Formula, Symmetry, Case, Functional, Remark, Result, observed
tetragonal ZnCr2O4 (zinc chromite), No. 141, -, PET-OMat-S (machine-learned potential), doubtful, lowest zone-center optical phonon frequency (negative if imaginary) 176.8 cm-1, -
tetragonal TiO2 (titanium(IV) oxide), No. 137, lattice parameters set to HfO2 values, GGA-PBEsol, -, lowest zone-center optical phonon frequency (negative if imaginary) -123.8 cm-1; direction-averaged optical dielectric constant 8.715; directionally averaged long-wavelength refractive index 2.952; birefringence (ne − no) -0.582, "unstrained TiO2 (P42/mnm): electronic permittivity 6.34 (average over crystal directions); unstrained TiO2 (anatase, I41/amd): refractive index 2.5612 (at 589.3 nm); unstrained TiO2 (phase not stated): size of the birefringence 0.287 (single crystal)"